{"formula": "titania", "sg": "Pnma, orthorhombic", "measured": "TiO2 (rutile, P42/mnm): highest zone-centre phonon 826 cm⁻¹ (Raman)", "xc": "DFT-PBE", "remark": "without LO-TO splitting", "highest phonon wavenumber at q = 0 (without LO–TO splitting) [1/cm]": 982}
{"formula": "NbTiSr2O6", "sg": "I4/m, tetragonal", "case": "uniaxial [100] strain of +1%", "xc": "DFT-PBEsol", "density of states within about 0.2 eV of the Fermi energy [states/eV per atom]": 0.211, "E_strain [meV atom⁻¹]": 0.742, "longitudinal stress in uniaxial tension (+) or compression (−) [GPa]": 2.219}
{"formula": "thallium gallium sulfide", "sg": "P-6m2, hexagonal", "measured": "TlGaS2 (C2/c): band gap 2.45 eV (direct)", "xc": "PBE+D3(BJ)", "theoretical bandgap energy [eV]": 0.4}
{"formula": "TaOS", "sg": "Pmn2_1, orthorhombic", "xc": "DFT-PBEsol", "lattice parameter along the a axis [Å]": 3.097, "b [Å]": 5.639, "unit cell dimension c [Å]": 5.245, "mass density [g/cm³]": 8.302, "average nearest-neighbour interatomic distance [Å]": 2.103}
{"formula": "CuNiMn2", "sg": "R3m, rhombohedral", "case": "[0001], [11-20] shear strain component = +2.4%", "xc": "DFT-PBEsol", "density of states within about 0.2 eV of the Fermi energy [states/eV per atom]": 1.231, "Fermi velocity averaged over the Fermi surface [10⁵ m/s]": 2.432, "E_strain [meV atom⁻¹]": 1.568, "shear component of the stress tensor [GPa]": 1.968}
{"formula": "MnFeGe2", "sg": "P21", "case": "+1.6% uniaxial strain along [100]", "xc": "DFT (LDA)", "net magnetization [μB per atom]": 0.7}
{"formula": "AlGa2N3", "sg": "P3m1, trigonal", "case": "biaxially strained by +2% in the (11-20) plane", "xc": "DFT-PBEsol", "V/N [Å^3/atom]": 11}
{"formula": "TaWC2", "sg": "Pmm2", "case": "+2% biaxial strain in the (001) plane, other dimensions held", "xc": "PET-OMAD-S (machine-learned potential)", "E_strain [meV atom⁻¹]": 20.31, "avg. in-plane stress (+ = tension) [GPa]": 14.46}
{"formula": "body-centered cubic arsenic", "xc": "DFT-PBEsol", "density of states within about 0.2 eV of the Fermi energy [states/eV per atom]": 0.518, "Fermi velocity averaged over the Fermi surface [10⁵ m/s]": 14.98}
{"formula": "willemite-II Si3N4", "sg": "I-43d", "case": "+1.12% shear strain between [001] and [110]", "xc": "r2SCAN+D4", "remark": "doubtful", "reciprocal of the direction-averaged inverse hole effective mass [m_0]": 1.291}
{"formula": "Mo3S4Se2", "case": "two-dimensional crystal", "xc": "LDA (VWN)", "theoretical E_g^dir [eV]": 1.606}
{"formula": "hexagonal cadmium telluride", "measured": "CdTe (F-43m): refractive index 2.6 (at 10000 nm); CdTe (zincblende, F-43m): electronic permittivity 7.18", "xc": "DFT-PBE", "remark": "doubtful", "one-third of the trace of the high-frequency dielectric tensor": 8.667, "orientationally averaged refractive index in the long-wavelength limit": 2.944}
{"formula": "AlIn5P4As2", "sg": "Cm, monoclinic", "case": "biaxially strained by +3% in the (001) plane", "xc": "DFT-PBEsol", "theoretical E_g^dir [eV]": 0.199}
{"formula": "SnMo2TiS8", "sg": "C2/m, monoclinic", "case": "+1.6% (001) biaxial strain, out-of-plane dimension fixed", "xc": "BLYP", "density of states within about 0.4 eV of the Fermi energy [states/eV per atom]": 0.528}
{"formula": "Ni2ZrHfSi4", "sg": "Pm, monoclinic", "case": "biaxially strained by -3% in the (001) plane", "xc": "PET-OMat-S (machine-learned potential)", "V/N [Å^3/atom]": 14}
{"formula": "ZnHgTe2", "sg": "R3m, rhombohedral", "case": "biaxially strained by +3.6% in the (11-20) plane", "xc": "DFT-PBE", "strain along the (11-20) plane normal [%]": -2.499}